First-principles data

PdPtCo2O4 (palladium platinum cobalt oxide) (P2/m) by PET-MAD-S 1.6 (machine-learned potential) -> shear modulus (Hill average) 104.2 GPa, Young's modulus (Hill average) 273.1 GPa
hcp Au (P63/mmc), +1% biaxial strain in the (11-20) plane by PBE (remark: without LO-TO splitting) -> top optical phonon 128 cm-1
vacancy-ordered double perovskite K2PtBr6 (Fm-3m), at 2 GPa by LDA -> volume 26 Å³/atom; vs experiment: K2PtBr6 (Fm-3m) at ambient pressure: volume = 30.80 Å³/atom (diffraction)
Mg2Hg4Se3Te3 (P3m1) by MACE-MPA-0+D3(BJ) (machine-learned potential) -> volume 31 Å³/atom
HfCl4 (hafnium tetrachloride) (C2/c) by optB88-vdW -> energy of formation -2.2 eV/atom; vs experiment: HfCl4 (P2/c): formation enthalpy = -239 kcal/mol
Ba2CaOsO6 (barium calcium osmium oxide) (Fm-3m) by LDA -> density of states within about 0.2 eV of the Fermi level 0.646 states/eV per atom, spin polarisation near the Fermi level 31.98 %, largest spin moment on one atom 0.610 μB
InS (indium monosulfide) (C2/m), +1% biaxial strain parallel to (001) by PBE+D3(BJ) -> calculated smallest direct gap 1.291 eV; vs experiment: unstrained InS (orthorhombic, Pnnm): smallest direct gap = 2.58 eV (single crystal, 10 K, optical absorption)
Si2GeSn (P-4m2), -0.75% biaxial strain parallel to (001) by GFN1-xTB (tight binding) -> energy relative to the unstrained cell 0.824 meV/atom, mean in-plane stress, positive in tension -0.663 GPa
β-Fe2PO5 (I41/amd), +2% biaxial strain in the (001) plane by PBEsol -> volume 11 Å³/atom; vs experiment: unstrained Fe2PO5 (I41/amd): volume = 11.08 Å³/atom (293 K, diffraction)
Nb5N6 (niobium nitride) (P6_3/mcm), (10-10) plane strained biaxially by -2.4%, remaining dimensions unchanged by MACE-MPA-0 (machine-learned potential) -> energy relative to the unstrained cell 29.38 meV/atom, mean in-plane stress, positive in tension -18.49 GPa
BiSb (bismuth antimonide) (R3m) by PBE+D3 -> energy of formation 0.0 eV/atom
ZnTe (zinc telluride) (P6_222) by r²SCAN -> bulk modulus 54 GPa; vs experiment: ZnTe (cubic ZnS type, F-43m): bulk modulus = 51 GPa (mean cation polyhedral modulus, equals crystal's by symmetry)
YScAl2As4 (yttrium scandium aluminum arsenide) (R-3m) by PBEsol -> volume 20 Å³/atom
AuCu3-type lanthanum tristannide by rev-vdW-DF2 -> bulk modulus 53 GPa; vs experiment: bulk modulus = 51.5 GPa (295 K, from elastic constants of the neutron phonon dispersion)
Ta3AlC4 (Cmmm) by BLYP -> volume 11 Å³/atom
Au2Ga2SSe3 (P3m1) by MACE-MPA-0 (machine-learned potential) (remark: doubtful: it includes the strain energy of another functional's geometry) -> energy of formation -0.1 eV/atom
Mg2C2O3Se3 (C2) by PBE (remark: doubtful) -> hole mass (harmonic mean over directions) 1.121 m_e
CsBaClI2 (Pmmm) by RPBE+D3 -> calculated band gap 3.7 eV
InGaN2 (indium gallium nitride) (R3m) by r²SCAN -> lowest optical phonon at the zone centre (negative if imaginary) 106.4 cm⁻¹
MgZnO2 (magnesium zinc oxide) (P3m1), +1.5% biaxial strain parallel to (0001) by mBJ -> mean electron mass 0.43 m_e
AuSn8Sb (gold tin antimonide) (C222), -2.4% biaxial strain parallel to (001) by PBE -> calculated band gap 0.0 eV
PNbS4 (I-4), -1% biaxial strain parallel to (001) by SevenNet-l3i5 (machine-learned potential) -> energy relative to the unstrained cell 0.308 meV/atom, mean in-plane stress, positive in tension -0.174 GPa
β-Cu2HgI4 (I-42m), +1.2% uniaxial strain along [110] by HSE06 -> calculated smallest direct gap 1.713 eV; vs experiment: Cu2HgI4 (I-42m): band gap = 1.96 eV (film, optical measurement)
CaSn2CdO4 (calcium tin cadmium oxide) (Pm) by LDA -> shortest distance from O to its first shell of neighbours 2.040 Å, longest distance from O to its first shell of neighbours 2.804 Å
BaPbW2O8 (barium lead tungsten oxide) (I-4) by PBEsol -> calculated smallest direct gap 3.824 eV
D022 titanium trialuminide (I4/mmm) by PBEsol+SOC -> volume 16 Å³/atom
wurtzite gallium(III) phosphide by PW91 -> lowest optical phonon at the zone centre (negative if imaginary) 75.64 cm⁻¹
VNbSe4 (P21/c), spins ferromagnetic by HSEsol -> net moment 0.3 μB/atom
CrVS4 (chromium vanadium sulfide) (P-6m2), +0.75% biaxial strain parallel to (0001) by LDA (remark: doubtful) -> energy relative to the unstrained cell 1.451 meV/atom, mean in-plane stress, positive in tension 1.984 GPa
Cu5Ge2 (copper germanide) (R-3m), -3.6% biaxial strain parallel to (0001) by PET-MAD-S 1.6 (machine-learned potential) -> energy relative to the unstrained cell 29.43 meV/atom, mean in-plane stress, positive in tension -10.19 GPa
YSc2N3 (yttrium scandium nitride) (P-3m1) by PBEsol (remark: without LO-TO splitting) -> top optical phonon 615 cm-1
intermetallic MnCoNi6 (P4/mmm), under uniaxial strain of -3% in the [110] direction by LDA -> net moment 1.1 μB/atom